{"compound": "orthorhombic strontium tin sulfide Sr2SnS4", "space_group": "Ama2", "method": "HSEsol", "cell volume per atom [Å³/atom]": 26.3, "lab value": "volume 26.61 Å³/atom (diffraction)"}
{"compound": "ScZrGe2", "space_group": "Pmmn", "method": "r2SCAN", "cell volume per atom [Å³/atom]": 18.9}
{"compound": "antiperovskite Cr3AsN", "method": "PBE", "cell volume per atom [Å³/atom]": 11.4, "lab value": "volume 11.59 Å³/atom (diffraction)"}
{"compound": "tetragonal LaBN2", "space_group": "I4/mcm", "method": "HSE06", "cell volume per atom [Å³/atom]": 13.3, "lab value": "LaBN2 (P-1): volume 12.64 Å³/atom (diffraction)"}
{"compound": "tetragonal manganese silicon nitride (MnSiN2)", "space_group": "I-42d", "method": "r2SCAN", "cell volume per atom [Å³/atom]": 10.6, "lab value": "MnSiN2 (Pna21): volume 10.83 Å³/atom (diffraction)"}
{"compound": "V6GaSb", "space_group": "Pm-3", "method": "r2SCAN", "cell volume per atom [Å³/atom]": 14.2}
{"compound": "monoclinic CuHgSeI", "space_group": "P2/m", "method": "HSE06+D3", "cell volume per atom [Å³/atom]": 26.8}
{"compound": "monoclinic intermetallic ThHfPt2", "space_group": "P21/m", "system": "no spin", "method": "r2SCAN", "cell volume per atom [Å³/atom]": 21.5}
{"compound": "TiOF2", "space_group": "P-6m2", "method": "r²SCAN+U", "cell volume per atom [Å³/atom]": 15.2}
{"compound": "cubic lithium zinc phosphide (LiZnP)", "space_group": "F-43m", "method": "LAK", "cell volume per atom [Å³/atom]": 16.0, "lab value": "volume 16.08 Å³/atom (diffraction)"}
{"compound": "CuAlS2", "space_group": "P-4m2", "method": "r²SCAN+rVV10", "cell volume per atom [Å³/atom]": 18.1, "lab value": "CuAlS2 (I-42d): volume 18.38 Å³/atom (diffraction)"}
{"compound": "ThCr2Si2-type BaPd2As2", "method": "BEEF-vdW", "cell volume per atom [Å³/atom]": 22.0}
{"compound": "trigonal sodium calcium bismuth fluoride NaCaBiF6", "space_group": "P3", "method": "r2SCAN", "cell volume per atom [Å³/atom]": 12.8}
{"compound": "cubic zirconium platinum carbide ZrPtC", "space_group": "F-43m", "method": "r2SCAN", "cell volume per atom [Å³/atom]": 16.4}
{"compound": "cubic intermetallic NpRh2Sn", "space_group": "Fm-3m", "method": "r2SCAN", "cell volume per atom [Å³/atom]": 18.7}
{"compound": "tetragonal cesium vanadium aluminum arsenide Cs2VAl2As4", "space_group": "P42/mcm", "method": "r²SCAN+rVV10", "cell volume per atom [Å³/atom]": 28.2}
{"compound": "tetragonal La4Fe2As3O4", "space_group": "I4/mmm", "method": "r2SCAN", "cell volume per atom [Å³/atom]": 19.5}
{"compound": "orthorhombic intermetallic Zr3Rh3Sn2Bi", "space_group": "Imm2", "method": "r2SCAN", "cell volume per atom [Å³/atom]": 21.4}
{"compound": "K2AlF5", "space_group": "P4/mmm", "method": "r2SCAN", "cell volume per atom [Å³/atom]": 16.1, "lab value": "volume 16.45 Å³/atom (diffraction)"}
{"compound": "monoclinic cesium rubidium gold iodide CsRbAu2I6", "space_group": "Cm", "method": "HSEsol", "cell volume per atom [Å³/atom]": 41.9}
{"compound": "rhombohedral magnesium iron bromide MgFeBr4", "space_group": "R-3m", "method": "r²SCAN+rVV10", "cell volume per atom [Å³/atom]": 25.7}
{"compound": "tetragonal cesium mercury telluride Cs2Hg3Te4", "space_group": "P42/mcm", "system": "no spin", "method": "r²SCAN+rVV10", "cell volume per atom [Å³/atom]": 37.4}
{"compound": "monoclinic Y(OH)F2·H2O", "space_group": "P21/c", "method": "r²SCAN+rVV10", "cell volume per atom [Å³/atom]": 9.0}
{"compound": "rhombohedral Bi2MnTe3I2", "space_group": "R-3m", "method": "r²SCAN+rVV10", "cell volume per atom [Å³/atom]": 35.1}